formula & symmetry & case & functional & result & observed \\
\hline
Sn₂Si₃C₄Ge & P3m1 & (11-20) face, film thickness 3.4 Å & PBE & electron affinity 3.80 eV & - \\
orthorhombic BaI₂ & - & (001) face, film thickness 5.4 Å & PBE & electron affinity 2.54 eV & - \\
GeSiO₄ & I-4 & Sb at the Si position (Sb_Si), 1 out of 5 & HSE06 & calculated widest gap near the Fermi level 3.094 eV; calculated gap between filled and empty levels 1.325 eV; net spin moment of the cell 1 μB; largest spin moment on one atom 0.192 μB & - \\
Pt2GeSi & Pmn21 & - & PBEsol & volume 15.6 Å³/atom & - \\
In₃GaP₃As & Pmm2 & Cd at the In position (Cd_In) (next to 1 As and 3 P), doped with 16.7% cadmium & PBEsol & lattice constant a 4.063 Å; lattice constant b 8.165 Å; lattice constant c 5.895 Å; mean distance from the doped site to its 4 nearest neighbours 2.542 Å; change in volume per atom -0.632 % & - \\
MgSnO₂ & P2₁/m & - & HSE06+D3(BJ) & calculated band gap 2.55 eV & - \\
W₃MoSe₄Te₂S₂ & Pm & - & PBE+D3(BJ) & energy of formation -0.56 eV/atom & - \\
WSBr & F-43m & - & HSE06@PBE & calculated smallest direct gap 1.781 eV & - \\
HfRe₂ & P6₃/mmc & - & r2SCAN & density of states within about 0.4 eV of the Fermi level 0.771 states/eV per atom & - \\
Mg3ZnF8 & Immm & - & r2SCAN & density 3.644 g/cm³; mean distance to the nearest neighbour 1.988 Å; lattice constant a 6.134 Å; lattice constant b 6.561 Å; lattice constant c 6.574 Å; mean distance from Mg to its 6 nearest neighbours 1.992 Å & - \\
CsCdBr3 & P63/mmc & - & PBEsol & calculated widest gap near the Fermi level 2.825 eV; calculated gap between filled and empty levels 2.825 eV & optical gap = 4.1 eV (experimental value quoted from earlier work) \\
GeSi15 & Cm & - & r2SCAN & calculated widest gap near the Fermi level 0.371 eV; calculated gap between filled and empty levels 0.371 eV & - \\